As measured, CoGe (C2/m) has a = 11.65, b = 3.807, c = 4.945 Å (on the paper's own axes). As measured, unstrained CoGe (Ni3Sn4 type, C2/m) has a density of 8.24 g/cm³ (pycnometric). Within PBE, monoclinic CoGe (C2/m, monoclinic) (+3% (001) biaxial strain) is found to have an a-axis lattice constant of 12.09 angstrom, a cell length b of 3.874 angstrom, a c-axis length of 4.853 angstrom, a theoretical density of 7.809 g cm⁻³, a mean distance to the closest neighbouring atom of 2.419 angstrom and a shortest Ge–neighbor distance in the first coordination shell of 2.414 angstrom.

Al₂LuLaO₆ (I-42m, tetragonal) was studied in r²SCAN, where its a-axis lattice constant equals 5.254 angstrom, its c-axis length equals 7.529 angstrom, its theoretical density equals 7.411 g cm⁻³ and its mean distance to the closest neighbouring atom equals 1.991 angstrom.

ordered LaW₀.₅Mo₀.₅N₃ (Pmm2, orthorhombic) (pressurized to 5 GPa) was studied in PBE, where its a-axis lattice constant equals 3.928 angstrom, its cell length b equals 7.857 angstrom, its c-axis length equals 4.197 angstrom, its theoretical density equals 8.225 g cm⁻³, its mean distance to the closest neighbouring atom equals 2.032 angstrom and its shortest Mo–neighbor distance in the first coordination shell equals 1.783 angstrom.

MnNaS₂O₈ (P321, trigonal) was studied in PBE+U, where its a-axis lattice constant equals 5.224 angstrom and its c-axis length equals 6.935 angstrom.

Within PBEsol, MnTaGe₄ (C2/m, monoclinic) (+1.2% uniaxial deformation along [010]) is found to have an a-axis lattice constant of 8.832 angstrom, a cell length b of 3.357 angstrom, a c-axis length of 6.446 angstrom, a theoretical density of 9.812 g cm⁻³, a mean distance to the closest neighbouring atom of 2.634 angstrom and a shortest Mn–neighbor distance in the first coordination shell of 2.603 angstrom.

Within PBE, ScZnTlC2 (P-4m2) (at 15 GPa) is found to have an a-axis lattice constant of 3.726 angstrom, a c-axis length of 5.266 angstrom, a theoretical density of 7.693 g cm⁻³, a mean distance to the closest neighbouring atom of 2.213 angstrom, a shortest Sc–neighbor distance in the first coordination shell of 2.162 angstrom and a first-shell Sc bond distance (max.) of 2.162 angstrom.

In experiments on Mo (Im-3m), a = 3.148 Å (bcc) and the density is 10 g/cm³ (rounded to integer). Mo (Im-3m) was studied in PBEsol, where its a-axis lattice constant equals 3.130 angstrom, its theoretical density equals 10.39 g cm⁻³ and its mean distance to the closest neighbouring atom equals 2.711 angstrom.

As measured, LiCl (P63mc) has a = 3.852, c = 6.118 Å (film, 223 K, powder X-ray diffraction). As measured, unstrained LiCl (Fm-3m) has a density of 2.068 g/cm³ (single crystal, 295 K). wurtzite LiCl (-0.8% uniaxial deformation along [0001]) was studied in PBE, where its a-axis lattice constant equals 3.932 angstrom, its c-axis length equals 6.227 angstrom, its theoretical density equals 1.688 g cm⁻³, its mean distance to the closest neighbouring atom equals 2.384 angstrom, its shortest Li–neighbor distance in the first coordination shell equals 2.384 angstrom and its first-shell Li bond distance (max.) equals 2.386 angstrom.

Experimentally, Al2SrSi2 (P-3m1) has a = 4.183, c = 7.41 Å (single crystal, 90 K, single-crystal diffraction). Within PBE, Al₂SrSi₂ (P-3m1, trigonal) is found to have an a-axis lattice constant of 4.207 angstrom, a c-axis length of 7.436 angstrom, a theoretical density of 2.882 g cm⁻³, a mean distance to the closest neighbouring atom of 2.665 angstrom, a shortest Sr–neighbor distance in the first coordination shell of 3.181 angstrom and a first-shell Sr bond distance (max.) of 3.181 angstrom.

Within r²SCAN, MoW₂NbSi₈ (Cmmm, orthorhombic) is found to have an a-axis lattice constant of 4.561 angstrom, a cell length b of 7.896 angstrom, a c-axis length of 9.118 angstrom, a theoretical density of 7.901 g cm⁻³, a mean distance to the closest neighbouring atom of 2.616 angstrom and a shortest Si–neighbor distance in the first coordination shell of 2.605 angstrom.

Within r²SCAN, MgCa₃LiB₃N₆ (R-3m, rhombohedral) is found to have an a-axis lattice constant of 10.02 angstrom, a c-axis length of 5.790 angstrom, a theoretical density of 2.652 g cm⁻³, a mean distance to the closest neighbouring atom of 1.720 angstrom, a shortest N–neighbor distance in the first coordination shell of 1.328 angstrom and a first-shell N bond distance (max.) of 1.328 angstrom.

Within PBE, CaY6Li (P-6m2) is found to have an a-axis lattice constant of 7.216 angstrom, a c-axis length of 5.730 angstrom, a theoretical density of 3.730 g cm⁻³ and a mean distance to the closest neighbouring atom of 3.540 angstrom.

Cd₂Mg₅O₇ (C2/m, monoclinic) (-2% (001) biaxial strain) was studied in PBEsol, where its a-axis lattice constant equals 9.633 angstrom, its cell length b equals 4.307 angstrom, its c-axis length equals 7.004 angstrom, its theoretical density equals 5.293 g cm⁻³, its mean distance to the closest neighbouring atom equals 2.074 angstrom and its shortest Mg–neighbor distance in the first coordination shell equals 2.020 angstrom.

Within PBEsol, PtRh₅B₆ (R32, rhombohedral) (-1% (0001) biaxial strain) is found to have an a-axis lattice constant of 5.867 angstrom, a c-axis length of 12.15 angstrom, a theoretical density of 10.65 g cm⁻³, a mean distance to the closest neighbouring atom of 2.092 angstrom, a shortest Rh–neighbor distance in the first coordination shell of 2.172 angstrom and a first-shell Rh bond distance (max.) of 2.207 angstrom.

In experiments on unstrained Ni2YB2C (I4/mmm), a = 3.526 Å (diffraction). Within PBE, Ni₂YB₂C (I4/mmm, tetragonal) (-2% (001) biaxial strain) is found to have an a-axis lattice constant of 3.473 angstrom, a c-axis length of 10.61 angstrom, a theoretical density of 6.224 g cm⁻³, a mean distance to the closest neighbouring atom of 1.853 angstrom, a shortest Y–neighbor distance in the first coordination shell of 2.456 angstrom and a first-shell Y bond distance (max.) of 2.456 angstrom.

CsRbTl2Cl6 (F-43m) was studied in r²SCAN, where its a-axis lattice constant equals 11.13 angstrom, its theoretical density equals 4.046 g cm⁻³ and its mean distance to the closest neighbouring atom equals 2.906 angstrom.